Simulation summary

Compound & Space group & Theory & Result & lab value \\
\hline
Ba$_{2}$I$_{3}$Br & C2/m & r2SCAN+rVV10 & a-axis hole mass m$_{h}$,a 2.7 mₑ; m$_{h}$* along b 2.9 mₑ; effective mass of holes along c* 32 mₑ & - \\
Pd$_{4}$Sb & P$\bar{1}$ & r²SCAN & average Pd Bader charge -0.17 e; average Sb Bader charge 0.70 e & - \\
Zr$_{3}$Zn$_{2}$ & C2/m & r²SCAN & enthalpy of formation -0.2 eV/atom & - \\
TlPb$_{2}$BrCl$_{4}$ & C2/m & r2SCAN+rVV10 & electron effective mass 0.52 mₑ & - \\
KFe$_{2}$PdCl$_{8}$ & C2/m & r2SCAN+U+rVV10 shifted to the HSE06 gap & refractive index at 589 nm for light polarized along b 0.20; 589 nm refractive index for polarization 4° off the c-axis 1.99; refractive index n for 589 nm light polarised nearly normal to the b–c plane 2.25 & - \\
In2Ta2NbS6 & R32 & r²SCAN & average In Bader charge 0.65 e; average Ta Bader charge 1.72 e; average Nb Bader charge 1.58 e; average S Bader charge -1.05 e & - \\
Ac$_{2}$CuOsO$_{8}$ & P$\bar{1}$ & r²SCAN & ΔE to next VB (same spin) 0.68 eV & - \\
Eu$_{3}$GdAl$_{8}$ & R3m & r²SCAN & nearest-neighbour Al–Al distance 2.80 Å; closest Eu–Al contact distance 3.28 Å; closest Gd–Al contact distance 3.28 Å & - \\
Nb5Ru4Si4 & I4/m & r²SCAN & average Nb Bader charge 0.98 e; average Ru Bader charge -0.63 e; average Si Bader charge -0.59 e & - \\
Ga$_{13}$Al$_{3}$ & P1 & r²SCAN & DOS at E$_{F}$ 0.33 per eV per atom & - \\
Ta14VW & Cmmm & r²SCAN & tantalum 5d occupation number per atom 4.0; band center ε_5d − E$_{F}$ of occupied Ta states -1.79 eV; vanadium 3d occupation number per atom 3.8; band center ε_3d − E$_{F}$ of occupied V states -1.46 eV; tungsten 5d occupation number per atom 5.1; band center ε_5d − E$_{F}$ of occupied W states -1.96 eV & - \\
Sr$_{5}$Nb$_{5}$O$_{17}$ & Pnnm & r²SCAN & σ$_{abs}$/V for a small spherical nanoparticle in water at λ = 400–700 nm 0.15 μm²/μm³; σ$_{abs}$/V for a small spherical nanoparticle in water at λ = 700–1350 nm 3.5 μm²/μm³ & - \\
Ra$_{3}$MnN$_{3}$ & P6$_{3}$/m & r2SCAN+rVV10 & unsigned on-site spin magnetic moment (Mn, w/ SOC) 0.97 μ_B & - \\
DyRhIn$_{5}$ & P4/mmm & r²SCAN & σ$_{abs}$/V for a small spherical nanoparticle in water at λ = 400–700 nm 14 μm²/μm³; σ$_{abs}$/V for a small spherical nanoparticle in water at λ = 700–1350 nm 5.0 μm²/μm³ & - \\
C$_{4}$H$_{12}$Cu$_{2}$F$_{4}$N$_{2}$O$_{4}$ & C2/c & r2SCAN+rVV10 & cell volume per atom 9 Å³ per atom & volume = 9.65 Å³/atom (298 K, diffraction) \\
Ti3O5(OH)2 & C2/m & r2SCAN+rVV10 & electron effective mass m* (in-plane) 2.2 mₑ; density-of-states mass of conduction electrons 7.2 mₑ; conduction band effective density of states N$_{c}$ at 300 K 4.8e+20 per cm³; energy of the next conduction band above the lowest one 0.05 eV; hole effective mass m$_{h}$* 11 mₑ; effective mass of holes within the layers 11 mₑ & - \\